| Compound | Space group | Case | experiment | Method | V/N [Å³/atom] |
|---|---|---|---|---|---|
| zincblende gallium(III) nitride | - | - | GaN (P63mc): volume = 11.52 Å³/atom (diffraction) | Stillinger-Weber (force field) | 11.5 |
| tungsten dioxide (WO₂) | Fm3̄m | under 5 GPa pressure | WO2 (P21/c) at ambient pressure: volume = 11.09 Å³/atom (diffraction) | mBEEF | 9.6 |
| In3AlP4 | R3m | - | - | PBEsol | 24.1 |
| AuPd₃ | I4/mmm | - | - | BEEF-vdW | 16.4 |